Computed values

| Crystal | Symmetry | System | Method | Remark | Result | lab value |
|---|---|---|---|---|---|---|
| SbSnPS6 | R3 | - | HSE | - | calculated energy gap 0.90 eV | - |
| Fe2AsBr | R3m | - | GGA-PBEsol | not the ground state | electronic density of states near the Fermi level (within about 0.2 eV) 0.821 states/eV per atom; average Fermi velocity 1.271 10⁵ m/s; spin polarisation of the electronic states near the Fermi level -61.77 %; highest spin moment of any atom 2.831 Bohr magnetons | - |
| PtNi4 | I4/m | - | v2-sregTM | - | magnetic moment per atom 0.62 μB/atom | - |
| chalcopyrite AgGaS2 | I-42d | +1.6% biaxial strain in the (110) plane | RS-DDH | - | calculated energy gap 2.11 eV | unstrained AgGaS2 (chalcopyrite, I-42d): band gap = 2.7 eV (298 K) |
| Ge3Sn4C3 | R3m | - | CHGNet 0.3.0 (machine-learned potential) | doubtful: it relaxed to a cell whose proportions differ from the given one's by over 8% | cell volume per atom 19.9 Å³ per atom | - |
| Sr2CuO2ClBr | I4mm | - | AM05 | - | cell volume per atom 18.8 Å³ per atom | - |
| Cs2KGaF6 | Fm-3m | - | PET-OMat-S (machine-learned potential) | - | compression modulus 32 GPa | - |
| Os2Rh5Cu | I4/mmm | using the Fe2Rh5Cu cell parameters | GGA-PBEsol | - | mean nearest-neighbor separation 2.621 Å; ⟨d⟩ from the Os site to its 12 NNs 2.632 Å | - |
| NbSn2S2Se4 | P3m1 | - | PBEsol+DMFT | - | largest lasting magnetic moment of any d shell in the paramagnetic regime 0.342 Bohr magnetons; maximum short-time (τ = 0) d-shell moment 1.705 Bohr magnetons; ratio of the quasiparticle effective mass to the band mass 1.171 | - |
| SrHOF | P6_3mc | - | GGA-PBEsol | - | calculated minimum direct band gap 4.800 eV | - |
| ScPdSn | P-62m | +1% strain applied along the [0001] axis | r²SCAN | - | avg. transverse strain ε_T -0.335 % | - |
| BaTi2O5 | C2/m | at 8 GPa | r²SCAN | - | cell volume per atom 12.1 Å³ per atom | BaTi2O5 (C2/m) at ambient pressure: volume = 12.68 Å³/atom (diffraction) |